DFT results

When Al3Sr2BaSi3H3 in R3, rhombohedral is calculated with LDA, the mean electron mass is 0.25 m_e. When O3-ScNaO2 is calculated with PBEsol, the mean electron mass is 1.11 m_e. We ran PBEsol on zinc-blende CdS in F-43m, cubic (at 4 GPa) and found that its mean electron mass is 0.12 m_e. Experiment gives CdS (phase not stated) at ambient pressure an electron mass of 0.2 m_e (isotropic). We ran BLYP+D3 on Al2GaSb2As in I-4m2, tetragonal and found that its mean electron mass is 0.03 m_e. When TlCl in Fm-3m, cubic is calculated with PBEsol, the mean electron mass is 0.32 m_e. Measurements on TlCl (Pm-3m) find an electron mass of 0.56 m_e (polaron mass, low temperature, cyclotron resonance). We ran mBJ on zinc-blende ZnSe in F-43m (+2.25% biaxial strain in the (001) plane) and found that its mean electron mass is 0.19 m_e. In the lab, unstrained ZnSe (F-43m) shows an electron mass of 0.16 m_e (298 K, density-of-states). When zinc-blende SiC (under uniaxial strain of -2% in the [110] direction) is calculated with PBE+D3 (remark: doubtful), the mean electron mass is 0.29 m_e. Measurements on unstrained SiC (zincblende, F-43m) find an electron mass of 0.31 m_e. We ran r2SCAN+D3(BJ) on cubic K3Sb in Fm-3m and found that its mean electron mass is 0.16 m_e. When CaF2 in Fm-3m, cubic (at 8 GPa) is calculated with PBEsol, the mean electron mass is 0.55 m_e. When zinc-blende GaAs in F-43m, cubic is calculated with r²SCAN, the mean electron mass is 0.05 m_e. When it is measured, the electron mass is 0.067 m_e (zinc blende, literature value). When SnCaN2 in R-3m, rhombohedral is calculated with AM05 (remark: doubtful: the gap is so narrow that the bands may be inverted), the mean electron mass is 0.22 m_e. When cubic perovskite CdCsF3 is calculated with PBEsol, the mean electron mass is 0.40 m_e. We ran PBEsol on Al2GaPAs2 in I-4m2, tetragonal (remark: doubtful) and found that its mean electron mass is 0.33 m_e. When LiAg3Cl4 in Pm-3m is calculated with PBEsol, the mean electron mass is 0.27 m_e. We ran LDA on Al2AsSb in P-4m2, tetragonal (under biaxial strain of +1.5% in the (001) plane) and found that its mean electron mass is 0.10 m_e. When Na2HI in P4/mmm, tetragonal is calculated with LDA, the mean electron mass is 0.38 m_e. We ran PW91+SOC on InScN2 in P-4m2 (on the lattice of InGaN2) and found that its mean electron mass is 0.30 m_e. We ran PBE on Sr4SeO3 in Pm-3m and found that its mean electron mass is 0.48 m_e. When GaAl2BN4 in I-42m (+1.6% biaxial strain in the (100) plane, other dimensions held) is calculated with LDA, the mean electron mass is 0.39 m_e. We ran LDA on NaNCO in R3m, rhombohedral (ε_biax = +1.5% in the (0001) plane, all other strains zero) and found that its mean electron mass is 0.65 m_e. We ran GFN1-xTB (tight binding) on zinc-blende BP in F-43m (+2.25% shear strain between [110] and [001]) (remark: doubtful) and found that its mean electron mass is 0.52 m_e. Experiment gives unstrained BP (zincblende, F-43m) an electron mass of 0.67 m_e (300 K). We ran PBEsol on SrCa3Te4 in Pm-3m and found that its mean electron mass is 0.33 m_e. We ran r²SCAN on BaCO3 in R3m, rhombohedral (under uniaxial strain of +4.5% in the [0001] direction) (remark: doubtful) and found that its mean electron mass is 0.88 m_e. When NiTiGe half-Heusler is calculated with PBE, the mean electron mass is 0.93 m_e. We ran WC on Al2PSb in P-4m2, tetragonal (under uniaxial strain of +1.5% in the [001] direction) and found that its mean electron mass is 0.26 m_e. We ran r²SCAN on SnSiO4 in I-4 (-3.6% uniaxial strain along [001]) and found that its mean electron mass is 0.59 m_e. When BiTlTeSe in C2/m, monoclinic is calculated with PBE, the mean electron mass is 0.11 m_e. When rock-salt NaF in Fm-3m, cubic (under uniaxial strain of -3% in the [110] direction) is calculated with r2SCAN+D4, the mean electron mass is 0.57 m_e. When ZnGeN2 in R-3m, rhombohedral is calculated with PBE+rVV10L+U, the mean electron mass is 0.35 m_e. When InBPSb in R3m, rhombohedral (ε_biax = +3% in the (0001) plane, all other strains zero) is calculated with vdW-DF-C09 (remark: doubtful), the mean electron mass is 0.09 m_e. When cubic perovskite SrCsCl3 is calculated with r²SCAN, the mean electron mass is 0.42 m_e. When 3R-GaCuO2 is calculated with PBEsol, the mean electron mass is 0.47 m_e.